First-principles data

Formula, Space group, System, expt., Functional, Calculated fundamental band gap from G₀W₀ [eV]
CaMg(AsO4)F, C2/c, -, -, G₀W₀@r2SCAN, 7.78
CaY2O4, #227, -, -, G₀W₀@r2SCAN, 6.51
Mg3CdS4, #215, -, -, G₀W₀@r2SCAN, 4.55
NaSc(SO4)2, C2/m, -, -, G₀W₀@r2SCAN, 8.16
B6As, #166, atoms: as cut, band gap = 3.47 eV, G₀W₀@r2SCAN, 3.57
MgHgTe2, I-42d, -, -, G₀W₀@r2SCAN, 1.92
Cs2SiF6, Fm-3m, -, -, G₀W₀@r2SCAN, 12.17
Ag2InGaTe4, #82, -, "AgGa0.5In0.5Te2 (alloy, I-42d): band gap = 1.12 eV (film, 295 K, optical absorption edge)", G₀W₀@r2SCAN, 1.17
MgBe2Te3, #36, against: water, -, G₀W₀@r2SCAN, 3.77
Cd2SiO4, #62, -, -, G₀W₀@r2SCAN, 4.31
AgTaO3, #12, -, -, G₀W₀@r2SCAN, 3.52
K2GeAs2, #72, -, -, G₀W₀@r2SCAN, 1.97
Ta3TeI3Br4, P3m1, -, -, G₀W₀@r2SCAN, 1.45
Ba(BrO3)2·H2O, #15, -, -, G₀W₀@r2SCAN, 7.58
CuPN2, #122, -, -, G₀W₀@r2SCAN, 2.78
Zr3SiO8, #121, -, -, G₀W₀@r2SCAN, 6.15
InI, #63, -, -, G₀W₀@r2SCAN, 2.11
Zn4TeSe3, #160, -, -, G₀W₀@r2SCAN, 1.82
AgZnGaS3, #8, atoms: as cut, -, G₀W₀@r2SCAN, 2.15
LuInO3, P63cm, -, -, G₀W₀@r2SCAN, 3.79
Bi4O7, #2, -, band gap = 1.89 eV (optical gap quoted from earlier work), G₀W₀@r2SCAN, 2.38
SbSe2, C2/m, -, -, G₀W₀@r2SCAN, 1.29
Sr2SnO4, #138, -, "Sr2SnO4 (Cmce): optical gap = 4.6 eV (roughly, at an unstated temperature, by optical absorption)", G₀W₀@r2SCAN, 5.32
Pb3TeSe2, P-3m1, -, -, G₀W₀@r2SCAN, 0.96
MgZn4Te5, #156, -, -, G₀W₀@r2SCAN, 2.64
Ba3B6O11F2, #4, -, -, G₀W₀@r2SCAN, 8.53
GeSe2, #43, against: water, GeSe2 (amorphous): optical gap = 2.2 eV (optical absorption), G₀W₀@r2SCAN, 2.92
SrCa4O5, #12, -, -, G₀W₀@r2SCAN, 6.27
alumotantite (AlTaO4), -, atoms: as cut, -, G₀W₀@r2SCAN, 5.54
InGeTe3, P-31m, atoms: as cut, -, G₀W₀@r2SCAN, 1.15
Lu2Se2S, #71, -, -, G₀W₀@r2SCAN, 2.22
Li2Tl2GeTe4, #72, atoms: as cut, -, G₀W₀@r2SCAN, 1.22